Calculated properties

When Hf2NbN3 in I4/mmm (-1.2% axial strain in the [001] direction) is calculated with r²SCAN, the a-axis lattice constant is 3.171 angstrom, the lattice constant c is 13.36 angstrom, the ρ_calc is 12.16 g/cm3, the nearest-neighbor distance averaged over all atoms is 2.190 angstrom, the shortest bond length from N to its first coordination sphere is 2.135 angstrom and the d_max from N to its first coordination shell is 2.291 angstrom.

In experiments on Ge (Fd-3m), a = 5.658 Å (diamond, table headed low temperature) and the density is 5.323 g/cm³ (cubic, 298 K). We ran r²SCAN on germanium (Ge) and found that its a-axis lattice constant is 5.678 angstrom, its ρ_calc is 5.272 g/cm3 and its nearest-neighbor distance averaged over all atoms is 2.458 angstrom.

When ordered Hf0.75Zr0.25Mo2 in R3m ((0001)-plane biaxial strain: +0.8%) is calculated with PBEsol, the a-axis lattice constant is 5.350 angstrom, the lattice constant c is 25.78 angstrom, the ρ_calc is 10.87 g/cm3, the nearest-neighbor distance averaged over all atoms is 2.793 angstrom, the shortest bond length from Hf to its first coordination sphere is 3.086 angstrom and the d_max from Hf to its first coordination shell is 3.270 angstrom.

We ran PBEsol on NaLiTiMoO6 in R3 and found that its a-axis lattice constant is 5.266 angstrom, its lattice constant c is 13.47 angstrom, its ρ_calc is 4.153 g/cm3 and its nearest-neighbor distance averaged over all atoms is 1.894 angstrom.

In experiments on NaMnPO4 (Pnma), a = 10.528, b = 6.321, c = 4.985 Å (on the paper's own axes). In experiments on unstrained NaMnPO4 (natrophilite, olivine type, Pnma), the density is 3.47 g/cm³ (calculated from X-ray cell). When maricite NaMnPO4 in Pnma (-1% biaxial strain in the (100) plane) is calculated with r²SCAN (remark: not the ground state), the a-axis lattice constant is 10.61 angstrom, the unit-cell edge length b is 6.267 angstrom, the lattice constant c is 4.929 angstrom, the ρ_calc is 3.505 g/cm3, the nearest-neighbor distance averaged over all atoms is 1.734 angstrom and the shortest bond length from P to its first coordination sphere is 1.528 angstrom.

When VWO5 in Pmn21 (no spin) is calculated with PBE, the a-axis lattice constant is 3.824 angstrom, the unit-cell edge length b is 3.992 angstrom, the lattice constant c is 11.98 angstrom, the ρ_calc is 5.717 g/cm3 and the nearest-neighbor distance averaged over all atoms is 1.786 angstrom.

We ran PBE on ordered In0.5Ga0.5As0.5Sb0.5 in R3m ((0001)-plane biaxial strain: +3.6%) and found that its a-axis lattice constant is 4.542 angstrom, its lattice constant c is 21.26 angstrom, its ρ_calc is 5.000 g/cm3, its nearest-neighbor distance averaged over all atoms is 2.684 angstrom, its shortest bond length from Sb to its first coordination sphere is 2.691 angstrom and its d_max from Sb to its first coordination shell is 2.826 angstrom.

We ran r²SCAN on Ti4PtNi3Si4 in Pm ((001)-plane biaxial strain: -2.4%) and found that its a-axis lattice constant is 6.041 angstrom, its unit-cell edge length b is 3.588 angstrom, its lattice constant c is 7.198 angstrom, its ρ_calc is 7.185 g/cm3, its nearest-neighbor distance averaged over all atoms is 2.381 angstrom and its shortest bond length from Si to its first coordination sphere is 2.247 angstrom.

When ScSbSe2Te in R3m (+2.25% uniaxial strain along [1-100]) is calculated with PBE+D3(BJ), the a-axis lattice constant is 4.045 angstrom, the lattice constant c is 28.44 angstrom, the ρ_calc is 5.671 g/cm3, the nearest-neighbor distance averaged over all atoms is 2.790 angstrom, the shortest bond length from Te to its first coordination sphere is 2.840 angstrom and the d_max from Te to its first coordination shell is 2.852 angstrom.

When Ru7Pt3 in Amm2 (+1.2% axial strain in the [001] direction) is calculated with PBEsol, the a-axis lattice constant is 4.306 angstrom, the unit-cell edge length b is 2.706 angstrom, the lattice constant c is 23.85 angstrom, the ρ_calc is 15.45 g/cm3, the nearest-neighbor distance averaged over all atoms is 2.656 angstrom and the shortest bond length from Pt to its first coordination sphere is 2.654 angstrom.

When TlNbGe2 in P6_3mc is calculated with PBE, the a-axis lattice constant is 3.492 angstrom, the lattice constant c is 16.64 angstrom, the ρ_calc is 8.366 g/cm3 and the nearest-neighbor distance averaged over all atoms is 2.704 angstrom.

We ran PBE+D3(BJ) on MoReSn2S8 in P3m1 and found that its a-axis lattice constant is 3.392 angstrom, its lattice constant c is 23.58 angstrom, its ρ_calc is 5.486 g/cm3, its nearest-neighbor distance averaged over all atoms is 2.497 angstrom, its shortest bond length from Re to its first coordination sphere is 2.415 angstrom and its d_max from Re to its first coordination shell is 2.418 angstrom.

When Pb3SeO6 in Cmcm (at 1.5 gigapascals) is calculated with r2SCAN+rVV10, the a-axis lattice constant is 10.44 angstrom, the unit-cell edge length b is 11.75 angstrom, the lattice constant c is 5.838 angstrom, the ρ_calc is 7.385 g/cm3, the nearest-neighbor distance averaged over all atoms is 1.956 angstrom and the shortest bond length from Se to its first coordination sphere is 1.636 angstrom.

When In2AlP2Sb in Imm2 (-1% axial strain in the [001] direction) is calculated with r²SCAN, the a-axis lattice constant is 4.217 angstrom, the unit-cell edge length b is 4.266 angstrom, the lattice constant c is 17.79 angstrom, the ρ_calc is 4.570 g/cm3, the nearest-neighbor distance averaged over all atoms is 2.534 angstrom and the shortest bond length from Al to its first coordination sphere is 2.439 angstrom.

We ran PBE on ordered In0.5Ga0.25Al0.25P0.5As0.5 in Pm (46% unlike-species pairs, Pm ordering) and found that its a-axis lattice constant is 6.796 angstrom, its unit-cell edge length b is 4.120 angstrom, its lattice constant c is 7.140 angstrom, its ρ_calc is 4.470 g/cm3 and its nearest-neighbor distance averaged over all atoms is 2.468 angstrom.

When Mg2ZnO3 in P-3m1 ((0001)-plane biaxial strain: -2.4%) is calculated with r²SCAN, the a-axis lattice constant is 2.920 angstrom, the lattice constant c is 14.79 angstrom, the ρ_calc is 4.928 g/cm3, the nearest-neighbor distance averaged over all atoms is 2.079 angstrom, the shortest bond length from O to its first coordination sphere is 2.068 angstrom and the d_max from O to its first coordination shell is 2.115 angstrom.

We ran PBE on ordered Ge0.5Si2.5N4 in Pm (+3% axial strain in the [010] direction) and found that its a-axis lattice constant is 7.677 angstrom, its unit-cell edge length b is 3.044 angstrom, its lattice constant c is 7.701 angstrom, its ρ_calc is 3.455 g/cm3, its nearest-neighbor distance averaged over all atoms is 1.753 angstrom and its shortest bond length from Si to its first coordination sphere is 1.727 angstrom.

We ran PBE+U on Tb2Tl2V2O7 in P-3m1 and found that its a-axis lattice constant is 5.921 angstrom and its lattice constant c is 7.365 angstrom.

Experiment gives TiO2 (I41/amd) a = 3.785, c = 9.513 Å (anatase, powder, diffraction database) and a density of 3.895 g/cm³ (anatase, X-ray). We ran PBE on anatase titanium dioxide and found that its a-axis lattice constant is 3.803 angstrom, its lattice constant c is 9.712 angstrom, its ρ_calc is 3.777 g/cm3, its nearest-neighbor distance averaged over all atoms is 1.948 angstrom, its shortest bond length from Ti to its first coordination sphere is 1.948 angstrom and its d_max from Ti to its first coordination shell is 2.005 angstrom.

We ran PBEsol on HfNiGeSi in Pmn2_1 ((010)-plane biaxial strain: +1.2%) and found that its a-axis lattice constant is 3.926 angstrom, its unit-cell edge length b is 5.644 angstrom, its lattice constant c is 5.353 angstrom, its ρ_calc is 9.462 g/cm3, its nearest-neighbor distance averaged over all atoms is 2.451 angstrom and its shortest bond length from Ni to its first coordination sphere is 2.342 angstrom.

When ZrNbN2 in P-6m2 ((0001)-plane biaxial strain: -3%) is calculated with PBE, the a-axis lattice constant is 2.978 angstrom, the lattice constant c is 5.656 angstrom, the ρ_calc is 8.109 g/cm3, the nearest-neighbor distance averaged over all atoms is 2.207 angstrom, the shortest bond length from Nb to its first coordination sphere is 2.186 angstrom and the d_max from Nb to its first coordination shell is 2.186 angstrom.

We ran LDA on ReSeO6 in P6/mmm (at 4.5 GPa) and found that its a-axis lattice constant is 7.107 angstrom, its lattice constant c is 7.408 angstrom, its ρ_calc is 5.552 g/cm3, its nearest-neighbor distance averaged over all atoms is 1.846 angstrom, its shortest bond length from O to its first coordination sphere is 1.820 angstrom and its d_max from O to its first coordination shell is 1.885 angstrom.

When Au3TaS2Te2 in Cmm2 (-1.6% biaxial strain in the (010) plane) is calculated with r²SCAN, the a-axis lattice constant is 8.248 angstrom, the unit-cell edge length b is 9.010 angstrom, the lattice constant c is 5.977 angstrom, the ρ_calc is 8.159 g/cm3, the nearest-neighbor distance averaged over all atoms is 2.485 angstrom and the shortest bond length from Te to its first coordination sphere is 2.670 angstrom.

We ran PBEsol on ordered Ge0.25Si0.75O2 in P2/m (-2.4% axial strain in the [100] direction) and found that its a-axis lattice constant is 4.145 angstrom, its unit-cell edge length b is 2.743 angstrom, its lattice constant c is 8.610 angstrom, its ρ_calc is 4.833 g/cm3, its nearest-neighbor distance averaged over all atoms is 1.790 angstrom and its shortest bond length from Ge to its first coordination sphere is 1.843 angstrom.

Experiment gives unstrained SiO2 (low cristobalite, P41212) a density of 2.3 g/cm³ (296 K). Experiment gives unstrained SiO2 (α-cristobalite, P41212) a = 4.96, c = 6.94 Å. We ran PBEsol on low cristobalite (silica) (-1% axial strain in the [110] direction) and found that its a-axis lattice constant is 5.021 angstrom, its lattice constant c is 7.025 angstrom, its ρ_calc is 2.254 g/cm3, its nearest-neighbor distance averaged over all atoms is 1.620 angstrom, its shortest bond length from Si to its first coordination sphere is 1.620 angstrom and its d_max from Si to its first coordination shell is 1.620 angstrom.

We ran r²SCAN on a two-dimensional structure of In6Te3SeS2 and found that its a-axis lattice constant is 4.143 angstrom, its unit-cell edge length b is 21.34 angstrom, its nearest-neighbor distance averaged over all atoms is 2.657 angstrom and its out-of-plane distance between the outermost atoms is 5.855 angstrom.

As measured, WN (hexagonal, P-6m2) has a density of 15940 kg/m³. We ran PBE on tungsten mononitride (WN) in P6_3mc and found that its a-axis lattice constant is 2.916 angstrom, its lattice constant c is 6.444 angstrom, its ρ_calc is 13.85 g/cm3 and its nearest-neighbor distance averaged over all atoms is 2.002 angstrom.

When ordered Ta0.5Nb0.5P in Pmm2 is calculated with r²SCAN, the a-axis lattice constant is 3.330 angstrom, the unit-cell edge length b is 3.330 angstrom, the lattice constant c is 11.43 angstrom, the ρ_calc is 8.802 g/cm3, the nearest-neighbor distance averaged over all atoms is 2.531 angstrom and the shortest bond length from Nb to its first coordination sphere is 2.535 angstrom.

We ran PBE on ordered W0.5Mo0.5N in P3m1 ((0001)-plane biaxial strain: -3%) and found that its a-axis lattice constant is 2.775 angstrom, its lattice constant c is 11.72 angstrom, its ρ_calc is 13.08 g/cm3, its nearest-neighbor distance averaged over all atoms is 2.145 angstrom, its shortest bond length from N to its first coordination sphere is 2.119 angstrom and its d_max from N to its first coordination shell is 2.235 angstrom.

In experiments on Ba2LaCu3O7 (La-123 structure, Pmmm), a = 3.923, c = 11.782 Å (X-ray diffraction, on the paper's own axes). We ran r²SCAN on La-123 (Ba2LaCu3O7) in Pmmm ((001)-plane biaxial strain: +2%) and found that its a-axis lattice constant is 3.959 angstrom, its unit-cell edge length b is 4.004 angstrom, its lattice constant c is 11.58 angstrom, its ρ_calc is 6.481 g/cm3, its nearest-neighbor distance averaged over all atoms is 2.133 angstrom and its shortest bond length from La to its first coordination sphere is 2.514 angstrom.

When ordered GaTe0.25Se0.75 in P3m1 is calculated with rVV10, the a-axis lattice constant is 3.931 angstrom, the lattice constant c is 16.28 angstrom, the ρ_calc is 4.904 g/cm3, the nearest-neighbor distance averaged over all atoms is 2.524 angstrom, the shortest bond length from Te to its first coordination sphere is 2.656 angstrom and the d_max from Te to its first coordination shell is 2.656 angstrom.

When a two-dimensional structure of SnBiSbSe4 is calculated with PBE, the a-axis lattice constant is 4.166 angstrom, the nearest-neighbor distance averaged over all atoms is 2.914 angstrom and the out-of-plane distance between the outermost atoms is 10.51 angstrom.